Computed values

| formula | space group | case | theory | remark | result | experimental value |
|---|---|---|---|---|---|---|
| ZrPd5In4 | P4/mmm | (101) slab, t_film = 9.8 Å | HSE06 | - | density of states N(E) averaged over approximately E_F ± 0.2 eV 0.401 states/eV per atom | - |
| Zn3Cd3SnGe5As12 | P1 | - | CAM-B3LYP | doubtful: it includes the strain energy of another functional's geometry | alloy formation enthalpy from the P1 parent compounds ZnCdGe2As4 and ZnCdSn2As4 3.280 meV per atom | - |
| Ti3Ni2Si4 | C2/m | (001) surface, 13.6 Å film | HSE06 | - | work function 3.9 eV | - |
| NiAuSnSb | P3m1 | As_Sn, site fraction 1/9 | PBEsol | - | substitutional energy 0.5 eV | - |
| Au2AgSn | P4/mmm | Cd_Ag, site fraction 1/8 | MACE-MPA-0 (machine-learned potential) | - | substitutional energy -0.1 eV | - |
| MgV2O4 | R3m | Al_Mg (4-fold site), site fraction 1/4 | PBEsol | - | substitutional energy -0.1 eV | - |
| Rb2LiCrBr6 | P-3m1 | Ba_Rb, site fraction 1/6 | HSE06 | - | computed width of the largest electronic gap close to E_F 2.435 eV; computed electronic gap between occupied and empty levels 0.201 eV; net spin magnetisation per cell 10 μB; largest local magnetic moment (spin contribution) 3.303 μB | - |
| CsAgS3 | C2/c | - | r2SCAN | - | electron band mass 0.52 m₀ | - |
| RbK5As2 | P3m1 | neutral K vacancy (next to 3 As, 3 K and 3 Rb), 24-atom cell | r²SCAN+D3(BJ)-ATM | - | computed width of the largest electronic gap close to E_F 0.477 eV; computed electronic gap between occupied and empty levels 0.000 eV | - |
| Cd6SeTe5 | P1 | - | r2SCAN | - | a-axis lattice constant 4.584 Å; b-axis lattice constant 7.508 Å; cell length c 12.12 Å | - |
| ordered Ga0.25Al0.75Sb | Amm2 | As_Sb (next to 4 Al), site fraction 1/16 | TPSSh | - | computed width of the largest electronic gap close to E_F 1.165 eV; computed electronic gap between occupied and empty levels 1.165 eV | - |
| VZn2Ga | P4/mmm | - | PBEsol+DMFT | - | computed band gap E_g 0.0 eV | - |
| orthorhombic nickel monosilicide | Pnma | (001) slab, t_film = 11.0 Å | LDA | - | density of states N(E) averaged over approximately E_F ± 0.2 eV 0.375 states/eV per atom | - |
| Zr2TiSe3Te3 | Cm | Br_Se (next to 3 Zr), site fraction 1/9 | r²SCAN+D3(BJ) | - | a-axis lattice constant 14.44 Å; b-axis lattice constant 3.817 Å; cell length c 9.445 Å; average nearest-neighbor distance at the 3-coordinate dopant site 2.831 Å; ΔV/V (per-atom volumes) 0.588 % | - |
| Rh | R-3m | (0001) surface, 13.1 Å film | PBEsol | - | work function 5.2 eV | Rh (phase not stated): work function = 4.8 eV (Richardson constant also fitted, thermionic emission) |
| Mg2Zn2S3Te | Cm | (010) slab, t_film = 10.0 Å | HSE06 | - | computed minimum direct energy gap 3.348 eV | - |
| ZnV2O4 | I4_1/amd | - | HSE06 | - | density of states N(E) averaged over approximately E_F ± 0.4 eV 0.000 states/eV per atom; largest local magnetic moment (spin contribution) 1.634 μB | ordered moment = 0.65 μB (for V, 1.8 K, neutron powder diffraction) |
| Ti4In | Immm | (010) slab, t_film = 7.8 Å | TASK | - | work function 3.1 eV | - |
| Sn3TeSe8 | R-3m | sheet, 2 layers | HSE06+D3(BJ) | - | computed minimum direct energy gap 1.457 eV | - |
| ordered W0.5Mo0.5Pt2 | P4/mmm | (110) slab, t_film = 5.8 Å | HSE06 | - | density of states N(E) averaged over approximately E_F ± 0.2 eV 0.674 states/eV per atom | - |
| TaCo4Ag | F-43m | V_Co (q = 0), periodic cell with 24 atoms | HSE06 | - | density of states N(E) averaged over approximately E_F ± 0.4 eV 0.373 states/eV per atom; spin polarization near the Fermi level -20.63 %; net spin magnetisation per cell 23.63 μB; largest local magnetic moment (spin contribution) 2.019 μB | - |
| LiBaAs | P-6m2 | Rb substituting for Ba, 1 in 8 | r²SCAN+D3(BJ) | - | substitutional energy 2.3 eV | - |
| Ir2In3 | - | (0001) film, about 11 Å thick, with Zn for the outermost In | HSE06 | - | work function 4.1 eV | - |
| Rb2CaCl2I2 | I4/mmm | - | PET-MAD-S 1.6 (machine-learned potential) | - | minimum optical phonon frequency ω_min at the Γ point (imaginary modes negative) 32.25 cm⁻¹ | - |
| Si5GeSn4 | I-4m2 | - | HSE06 | - | computed width of the largest electronic gap close to E_F 0.784 eV; computed electronic gap between occupied and empty levels 0.784 eV | - |
| TiIrAu | C2/m | - | r²SCAN+SOC | - | computed band gap E_g 0.0 eV | - |
| InSbSe2 | R-3m | As_Se, site fraction 1/14 | mBEEF | doubtful: it includes the strain energy of another functional's geometry | substitutional energy 0.6 eV | - |
| Cu2Sn3 | P6_3/mmc | (0001) slab, t_film = 12.6 Å | HSE06 | doubtful: it includes the strain energy of another functional's geometry | surface formation energy 0.7 J m⁻² | - |
| CdRhF6 | R-3 | V_Cd (q = 0), periodic cell with 32 atoms | r2SCAN | - | average outward movement of the atoms coordinating the defect site 0.042 Å; max. displacement of host atoms 0.094 Å | - |
| Ta8Ag | I4/mmm | (100) surface, 9.6 Å film | r2SCAN | - | work function 3.9 eV | - |
| YIr4Ge6 | I-42m | H_i (q = 0), periodic cell with 33 atoms | r2SCAN | - | density of states N(E) averaged over approximately E_F ± 0.4 eV 0.270 states/eV per atom | - |
| Rh2Ni3 | R-3m | (10-11) slab, t_film = 6.7 Å | PBEsol | - | density of states N(E) averaged over approximately E_F ± 0.2 eV 1.850 states/eV per atom; spin polarization near the Fermi level -31.25 %; largest local magnetic moment (spin contribution) 0.786 μB | - |